Within GW (G0W0 from PBE), CdI2-type SnSe2 is found to have a theoretical electronic band gap of 0.81 eV. When it is measured, the band gap is 1.0 eV (1T layered hexagonal (trigonal), optical absorption).
Within DFT-HSE06, Zn2CdS2Se (I-4m2) (under uniaxial strain of +2% in the [100] direction) is found to have a theoretical lowest direct bandgap of 2.444 eV.
CLYC (YLiCs2Cl6) was studied in DFT-PBE (remark: without LO-TO splitting), where its highest optical phonon frequency at Γ equals 266 1/cm.
SrGdAgGe3 (strontium gadolinium silver germanide) (Fddd) was studied in PBE+U, where its length of lattice vector a equals 8.697 Å, its cell parameter along the b axis equals 14.99 Å and its c lattice constant equals 17.53 Å.
ZnWO4 (zinc tungsten oxide) (C2/c) was studied in rVV10, where its Hill shear modulus equals 37.92 GPa, its VRH-averaged elastic modulus E equals 94.91 GPa, its relative total energy (P2/c phase taken as zero) equals 56.73 meV atom⁻¹ and its ν_VRH equals 0.252.
Within DFT (LDA), half-Heusler PtYSb is found to have a lowest zone-centre optic mode frequency (negative when imaginary) of 141.9 1/cm.
MgGeO2 (Cmc21) was studied in DFT (LDA) (remark: doubtful: it includes the strain energy of another functional's geometry), where its E_form equals -2.00 eV atom⁻¹.
SnPtS4 (P3m1) was studied in r2SCAN+D3(BJ), where its elastic stiffness constant C33 equals 30.38 GPa, its elastic stiffness constant C44 equals 10.78 GPa and its ν_VRH equals 0.243.
MoIrCuAl6 intermetallic (I4mm) was studied in PET-OMat-S (machine-learned potential) (remark: without LO-TO splitting), where its highest optical phonon frequency at Γ equals 339 1/cm.
Within PET-OMat-S (machine-learned potential), WTiO4 (tungsten titanium oxide) (P21/c) (under uniaxial strain of -1% in the [100] direction) is found to have a strain energy E_s of 0.872 meV atom⁻¹ and a uniaxial stress σ (positive in tension) of -2.015 GPa.
Within DFT-PBEsol, Ag2S (silver sulfide) (Cmcm) (uniaxial [100] strain of +3%, laterally clamped) is found to have a mean nearest-neighbor separation of 2.430 Å, a shortest Ag nearest-neighbour distance of 2.385 Å and a first-shell Ag bond distance (max.) of 2.687 Å.
HfZr2TiO8 (hafnium zirconium titanium oxide) (Cm) was studied in GLLB-SC, where its effective mass of electrons equals 1.56 m0.